DFT results

[optB88-vdW] Ag2Bi2S3Se [C2]: calculated band gap E_g = 0.56 eV
[DD-r2SCANH] monoclinic Cs3RbTe4 [#6]: calculated band gap E_g = 2.36 eV
[HSE] tetragonal As2Cd [#98]: calculated band gap E_g = 0.94 eV [lab value: band gap = 1.0 eV (298 K)]
[TM] tetragonal InLiS2 [#115]: calculated band gap E_g = 2.12 eV [lab value: InLiS2 (orthorhombic wurtzite-type (beta-NaFeO2 type), Pna21): band gap = 3.72 eV (single crystal, 80 K, optical absorption edge)]
[HSE] orthorhombic Ba2CaO3 [#71]: calculated band gap E_g = 3.49 eV
[r²SCAN] tetragonal AlPd2Ta [#123], -1% biaxial strain in the (001) plane: calculated band gap E_g = 0.00 eV
[HSE] monoclinic FeIr2Rh2 [#8] (remark: not the ground state): calculated band gap E_g = 0.00 eV
[rev-vdW-DF2] tetragonal AgGeIn2Sr [#107]: calculated band gap E_g = 0.00 eV
[HSE] KRbTiF4Cl2 [Cm]: calculated band gap E_g = 4.94 eV
[r²SCAN] Nb4Rh4SbP3 [P-43m]: calculated band gap E_g = 0.00 eV
[M11] tetragonal CdCs2O2 [#139]: calculated band gap E_g = 7.77 eV
[GW (G0W0 from HSE06)] NaAg2YCl6 [R-3]: calculated band gap E_g = 5.89 eV
[BEEF-vdW] orthorhombic InMg2Ru3 [#65]: calculated band gap E_g = 0.00 eV
[evGW0@r2SCAN] tetragonal Al4GaN5 [#87], +0.5% uniaxial strain along [001]: calculated band gap E_g = 5.22 eV
[HLE17] tetragonal AsBSi2 [#122], -0.75% biaxial strain in the (001) plane: calculated band gap E_g = 0.80 eV
[r2SCANh+SOC] orthorhombic CuP3Si2 [#44]: calculated band gap E_g = 0.33 eV
[HSE] monoclinic Al2BiInP2 [#8], on the lattice of InAl2P2Sb: calculated band gap E_g = 1.21 eV
[HSEsol] trigonal AsHf2Ti2 [#164]: calculated band gap E_g = 0.00 eV
[HSE] tetragonal BaCa3S4 [#123], at 2 GPa: calculated band gap E_g = 3.05 eV
[HSE] hexagonal HSY [#187], -0.8% biaxial strain in the (11-20) plane: calculated band gap E_g = 2.47 eV
[r²SCAN] orthorhombic CaFHO [#31]: calculated band gap E_g = 5.76 eV
[HSE] AgSn2Bi3 [Cc]: calculated band gap E_g = 0.00 eV
[GW (G0W0 from r2SCAN)] monoclinic AlAsInP [#8]: calculated band gap E_g = 1.98 eV
[DD-RSH-CAM] tetragonal GeN4SiZn2 [#82]: calculated band gap E_g = 4.70 eV
[SG4] tetragonal CaLa2PtSr [#123]: calculated band gap E_g = 0.00 eV
[HSE] tetragonal Cd4S3Se [#139]: calculated band gap E_g = 0.84 eV
[PBE0+SOC] AgGa2SbTe2 [I-4m2], on the lattice of AgGa2AsTe2: calculated band gap E_g = 1.09 eV
[HISS] wurtzite GaN, +4.5% shear strain between [1-100] and [11-20]: calculated band gap E_g = 4.09 eV [lab value: unstrained GaN (wurtzite, P63mc): band gap = 3.4 eV (at Γ)]
[HISS] B4P2AsSb [P-4m2]: calculated band gap E_g = 1.63 eV
[HSE] trigonal Mg2P2Zn [#156]: calculated band gap E_g = 1.65 eV
[HSE] wurtzite CdS, +1% uniaxial strain along [11-20]: calculated band gap E_g = 1.97 eV [lab value: unstrained CdS (P63mc): band gap = 2.42 eV]
[AM05] ZnV2Ga4 [I4/mmm]: calculated band gap E_g = 0.00 eV